Simulation summary

M11 gives PbHgSe2 (#115) ((110) in-plane biaxial strain of +3%, no out-of-plane cell relaxation) a calculated lowest direct band-gap energy E_dir of 5.095 eV.
TASK gives Zn5BeTe6 (#156) a calculated lowest direct band-gap energy E_dir of 2.753 eV.
r2SCAN predicts that anticotunnite Li2O has a calculated lowest direct band-gap energy E_dir of 6.748 eV.
HSEsol predicts that Sr3BAsO3 (#194) (lattice parameters set to Ca3BAsO3 values) has a calculated lowest direct band-gap energy E_dir of 2.962 eV.
LDA predicts that NbCsNa2O4 (#121) ((001) in-plane biaxial strain of -1%) has a calculated lowest direct band-gap energy E_dir of 3.951 eV.
HSE06 predicts that Si7C (#121) (P = 5 GPa) has a calculated lowest direct band-gap energy E_dir of 0.935 eV.
Experimentally, unstrained Ag2GeS3 (Cmc21) has a smallest direct gap of 2.13 eV (powder, UV-vis diffuse reflectance). HSE06 gives Ag2GeS3 (Cc) (+0.5% biaxial strain in the (010) plane) a calculated lowest direct band-gap energy E_dir of 1.549 eV, a strain energy per atom of 0.226 meV atom⁻¹ and an average in-plane normal stress (+ tensile, − compressive) of 0.371 GPa.
evGW@r2SCAN predicts that PtZrS2Se2 (#12) has a calculated lowest direct band-gap energy E_dir of 1.419 eV.
TPSSh predicts that Ga4NP2As (#8) has a calculated lowest direct band-gap energy E_dir of 0.263 eV.
DSH gives Zn5S3Te2 (C2) (+3% uniaxial strain along [010]) a calculated lowest direct band-gap energy E_dir of 2.788 eV.
TPSS gives ordered In0.4Al0.6P (#119) (lattice parameters set to In2Al3As5 values) a calculated lowest direct band-gap energy E_dir of 1.441 eV.
r2SCAN+D3(BJ)-ATM gives stannite CdCu2SiTe4 ((110) in-plane biaxial strain of +3%) a calculated lowest direct band-gap energy E_dir of 0.472 eV.